First-principles data

Compound, Space group, Case, Method, Remark, Result, experiment
Tl2SnGeCl6, "Pm, #6", -, DFT-r2SCAN, doubtful, CBM effective mass 1.17 m_e, -
GaAl2B3N6, "Cm, #8", -0.75% axial strain in the [010] direction, PBE+D3(BJ), -, ΔE vs. the undeformed cell 1.033 meV/atom; axial stress under uniaxial loading (tensile positive) -4.700 GPa, -
MnSiN2, Pna21, -, SevenNet-0 (machine-learned potential), -, mean atomic volume 11.1 Å^3/atom, volume = 10.83 Å³/atom (diffraction)
Zn2SSe, "P63mc, #186", "(0001) biaxial strain, ε_∥ = +3%, ε_⊥ = 0", DFT-PBE, -, lowest zone-centre optic mode frequency (negative when imaginary) 44.72 cm^-1, -
AgBiCl4, -, "2D slab, uniaxial Δa/a_0 = +1%, with a the shortest lattice vector", DFT (LDA), doubtful, hole effective mass (harmonic mean over directions) 1.276 m_e, -
CsRbBi2F8, "P2/m, #10", -, WC, -, calculated lowest direct bandgap 4.452 eV, -
CrMoO6, "P4mm, #99", -, PET-OMAD-S (machine-learned potential), -, mean atomic volume 13.6 Å^3/atom, -
BaPbHf2O6, "Pmm2, #25", +2.4% axial strain in the [001] direction, DFT-PBEsol, -, lowest zone-centre optic mode frequency (negative when imaginary) 39.06 cm^-1; direction-averaged optical dielectric constant 5.275; zero-frequency electronic refractive index (directional average) 2.297, -
Li2TaNbO6, R-3, -, MACE-MPA-0 (machine-learned potential), -, C44 105.3 GPa; polycrystalline Poisson's ratio ν (Hill average) 0.224; polycrystalline P-wave velocity 6.817 km s⁻¹; aggregate shear-wave velocity V_S 4.063 km s⁻¹; θ_D^el 601.6 K, -
SnSi7C8, "R3m, #160", -1% axial strain in the [0001] direction, DFT-PBE, -, ΔE vs. the undeformed cell 1.735 meV/atom; axial stress under uniaxial loading (tensile positive) -4.915 GPa, -
Ba3Ca, "Pm-3m, #221", -, DFT-PBE, doubtful, electronic DOS in a window of about ±0.2 eV centered on the Fermi energy 1.859 states/eV per atom; mean carrier speed at the Fermi energy 1.870 10⁵ m/s, -
Ba2Sb2O5, "P21/c, #14", -1% (001) biaxial strain, DFT-r2SCAN, -, ΔE vs. the undeformed cell 2.018 meV/atom; ⟨σ_∥⟩ (tension positive) -1.614 GPa, -
CdZnTe2, "P3m1, #156", -, PBE0@PBE, -, calculated bandgap energy 2.27 eV, -
SnS2, I4/m, -1.5% uniaxial strain along [001], DFT-PBEsol, -, lattice constant a 13.18 Å; c-axis lattice parameter 3.661 Å; ρ_calc 3.817 g/cc; mean nearest-neighbour distance 2.515 Å; shortest S–neighbor distance in the first coordination shell 2.494 Å; first-shell S bond distance (max.) 2.659 Å, unstrained SnS2 (P-3m1): density = 4.49 g/cm³
cubic CdF2, -, -, DFT-HSE06, -, calculated lowest direct bandgap 5.791 eV, smallest direct gap = 8.7 eV
AlCu, "Pm-3m, #221", -, PET-OMAD-S (machine-learned potential), -, formation energy from the elements -0.16 eV/atom, "AlCu (C2/m): formation enthalpy = -9.5 kcal/mol, or -0.206 eV/atom (298 K)"